When HfZrSe<sub>2</sub>Te<sub>2</sub> [P2/m, no. 10] is calculated with PBE+D3(BJ), the unit-cell parameter a is 6.397 Å, the b lattice parameter is 3.759 Å, the c-axis lattice parameter is 6.590 Å, the density is 7.159 g cm⁻³, the average nearest-neighbor distance ⟨d<sub>NN</sub>⟩ is 2.741 Å and the lattice angle β of the conventional cell is 91.72 °.
When Sc<sub>3</sub>AlIn<sub>2</sub>N<sub>6</sub> [Cm, no. 8] is calculated with SevenNet-0 (machine-learned potential), the formation energy from the elements is -1.03 eV atom⁻¹.
We ran DFT (PBEsol) on Ca<sub>Sr</sub> in Sr<sub>2</sub>NiTeO<sub>6</sub> [I4/m, no. 87] (substitution level 1/6) (remark: not the ground state) and found that its cell spin magnetic moment is 6.002 Bohr magnetons and its highest spin moment of any atom is 1.538 Bohr magnetons.
When C substituting for B in CrB-type NbB [Cmcm] (1 in 14) is calculated with r2SCAN+SOC, the density of electronic states g(E) within roughly 0.4 eV on either side of the Fermi level is 0.242 states/eV per atom.
When a neutral Cl vacancy in Mg2PCl [P3m1] (36-atom cell) is calculated with DFT (PBE), the average nearest-neighbor outward relaxation at the defect site is -0.222 Å and the largest displacement magnitude among host-lattice atoms is 0.222 Å.
We ran DFT (LDA) on a nanosheet of PbNiI<sub>4</sub> [C2/m, no. 12] (number of layers: 1) and found that its ionisation energy is 5.68 eV.
We ran DFT (PBEsol) on the (100) surface of CoCuO4 [Cmmm] (6.0 Å film) and found that its density of electronic states g(E) within roughly 0.2 eV on either side of the Fermi level is 0.781 states/eV per atom and its highest spin moment of any atom is 0.814 Bohr magnetons.
When a (110) slab of Ru<sub>2</sub>CoCu [Pmmm, no. 47] (6.3 Å thick film) is calculated with DFT (PBEsol) (remark: doubtful), the average nearest-neighbor distance ⟨d<sub>NN</sub>⟩ is 2.493 Å, the vertical distance between the film's topmost and bottommost nuclei is 4.364 Å and the shortest nearest-neighbor distance is 2.429 Å.
When neutral Sn<sub>Te</sub> in CdSnSeTe [R3m, no. 160] (28 atoms/cell) is calculated with DFT (PBE), the average nearest-neighbor outward relaxation at the defect site is -0.053 Å and the largest displacement magnitude among host-lattice atoms is 0.289 Å.
When neutral V<sub>Se</sub> (site 3 of 3) in Al<sub>4</sub>Se<sub>3</sub>S [P3m1, no. 156] (32-atom supercell, elemental reference states) is calculated with r2SCAN+rVV10 (remark: doubtful: it includes the strain energy of another functional's geometry), the defect formation energy is 3.59 eV.
We ran DFT (PBEsol) on a (100) slab of WRuO<sub>4</sub> [Cmmm, no. 65] (6.8 Å thick film) and found that its density of electronic states g(E) within roughly 0.2 eV on either side of the Fermi level is 0.619 states/eV per atom.
We ran DFT (PBE) on the (110) surface of TiWRh2 [P4/mmm] (9.8 Å film) and found that its work function is 4.24 eV.
We ran DFT (PBEsol) on cubic tungstic oxide and found that its unit-cell parameter a is 3.799 Å. Experimentally, WO3 (Pm-3m) has a = 3.772 Å (powder).
We ran r2SCAN+rVV10 on Sb<sub>Si</sub> in HfNi<sub>2</sub>Si<sub>2</sub> [I4/mmm, no. 139] (substitution level 1/10) and found that its density of electronic states g(E) within roughly 0.4 eV on either side of the Fermi level is 0.467 states/eV per atom.
We ran PET-OMat-S (machine-learned potential) on HfTi5N6 [P2/m] and found that its compression modulus is 263 GPa.
When Ca<sub>2</sub>Ir<sub>2</sub>SO<sub>5</sub> [Cm, no. 8] is calculated with SevenNet-l3i5 (machine-learned potential), the shear modulus (VRH average) is 52.81 GPa, the E<sub>VRH</sub> is 138.8 GPa, the ω<sub>max</sub>(Γ) of the simulation cell is 632.5 cm-1, the ΔH<sub>mix</sub> relative to CaIrO<sub>3</sub> (Cmcm) and CaIrS<sub>3</sub> (Cmcm) is 103.3 meV per atom, the Hill-averaged Poisson ratio is 0.314 and the polycrystalline P-wave velocity is 5.074 km s⁻¹.